Calculated properties

DFT (r2SCAN) predicts that HgS₄Zn₃ [Amm2, #38] (Imm2 site ordering) has a volume of 21.1 Å³ per atom.

rev-vdW-DF2 predicts that Se₂SnTe₂Zr [Cm, #8] has a volume of 29.4 Å³ per atom.

DFT-LDA gives NpTe [Fm-3m] a volume of 27.6 Å³ per atom.

In experiments on SnO (P4/nmm), the volume is 17.48 Å³/atom (diffraction). DFT-LDA gives tin(II) oxide [Cmce, #64] (remark: doubtful: it relaxed to a cell whose proportions differ from the given one's by over 8%) a volume of 16.3 Å³ per atom.

DFT (PBEsol) predicts that Co₆MgScTi₄ [I4/mmm, #139] has a volume of 13.1 Å³ per atom.

OFR2 gives Cu₂Mg₃PtY₃ [P6̄2m, #189] (pressurized to 8 GPa) a volume of 19.0 Å³ per atom.

DFT (r2SCAN) gives Cs₂Rb₂SeTe [Aem2, #39] a volume of 51.2 Å³ per atom.

In the lab, SrPbF6 (P42/mmc) shows a volume of 15.20 Å³/atom (diffraction). DFT (PBEsol) gives strontium hexafluoroplumbate(IV) [R3̄, #148] a volume of 22.2 Å³ per atom.

In experiments on C4H6N4O3S2 (P-1) at ambient pressure, the volume is 10.81 Å³/atom (100 K, diffraction). HSE06+D3 predicts that C₄H₆N₄O₃S₂ [P1̄, #2] (pressurized to 2 GPa) has a volume of 9.7 Å³ per atom.

DFT (r2SCAN) predicts that Hf₅S₄ [I4/m, #87] has a volume of 19.6 Å³ per atom.

PBEsol+U predicts that CaMnF6 [Fm-3m] has a volume of 16.6 Å³ per atom.

DFT (PBEsol) gives AlB6As7 [R3] a volume of 14.8 Å³ per atom.

In experiments on HgI (I4/mmm), the volume is 35.39 Å³/atom (diffraction). r2SCAN+D3(BJ) predicts that dimercury diiodide [I4/mmm, #139] has a volume of 35.9 Å³ per atom.

SevenNet-0 (machine-learned potential) predicts that Fe₄Si₄U [I4/m, #87] (remark: not the ground state) has a volume of 13.2 Å³ per atom.

DFT (r2SCAN) gives Ba₂NiSi₂Zn₃ [P3m1, #156] a volume of 22.7 Å³ per atom.

MACE-MPA-0 (machine-learned potential) gives KLaO₆Ti₂ [Fm3̄m, #225] a volume of 12.1 Å³ per atom.

DFT (r2SCAN) predicts that IrTa₉ [C2/m, #12] (+1% uniaxial strain parallel to [010]) has a volume of 17.6 Å³ per atom.

DFT (PBEsol) predicts that Co₆Ge₄Ni [P3m1, #156] has a volume of 11.8 Å³ per atom.

r2SCAN+D3(BJ) predicts that InLuTe₃ [Cmc2₁, #36] has a volume of 35.0 Å³ per atom.

DFT (PBEsol) gives Zn3CdHgSeTe4 [Pm] (-3% uniaxial strain along [010]) a volume of 29.0 Å³ per atom.

TM gives Al₅AsSb₄ [R3̄m, #166] a volume of 21.6 Å³ per atom.

AM05 predicts that NiSi₂ZnZr [I4̄m2, #119] has a volume of 14.1 Å³ per atom.

PET-OMat-S (machine-learned potential) gives Te₄VZr₂ [P1̄, #2] a volume of 26.1 Å³ per atom.

DFT (PBEsol) predicts that AuF₆GaNa₂ [C2/m, #12] ((100) biaxial strain, ε = -0.5%) has a volume of 14.5 Å³ per atom.

WC gives GaMnPd₂ [Fm3̄m, #225] a volume of 14.3 Å³ per atom.

MACE-MPA-0 (machine-learned potential) gives NaNdO₂ [R3̄m, #166] (pressurized to 6 GPa) a volume of 14.7 Å³ per atom.

In the lab, PbSe (Fm-3m) at ambient pressure shows a volume of 28.67 Å³/atom (298 K, diffraction). SCAN gives lead monoselenide [Pm3̄m, #221] (pressurized to 4 GPa) a volume of 24.7 Å³ per atom.

DFT (r2SCAN) gives CZGeS [Ama2, #40] ((100) biaxial strain, ε = -0.75%) a volume of 18.7 Å³ per atom.

DFT (PBEsol) predicts that HfGeSe4 [I41/a] has a volume of 22.3 Å³ per atom.

GFN1-xTB (tight binding) gives Ga3BAs4 [P3m1] a volume of 21.2 Å³ per atom.

Experimentally, CaC2 (P-1) at ambient pressure has a volume of 16.32 Å³/atom (diffraction). PBEsol+D3(BJ) gives CaC2 [I4/mmm] (at 2 GPa) a volume of 14.5 Å³ per atom.

MACE-MPA-0 (machine-learned potential) predicts that S₅SnZn₄ [R3̄m, #166] has a volume of 18.0 Å³ per atom.